Calculated properties

compound & symmetry & system & method & remark & volume per atom [Å³ per atom] & experimental value \\
\hline
Sb2S3 & R-3c & at 1.5 GPa & PBEsol & doubtful: it relaxed to a cell whose proportions differ from the given one's by over 8% & 25.0 & Sb2S3 (Pnma) at ambient pressure: volume = 24.25 Å³/atom (173 K, diffraction) \\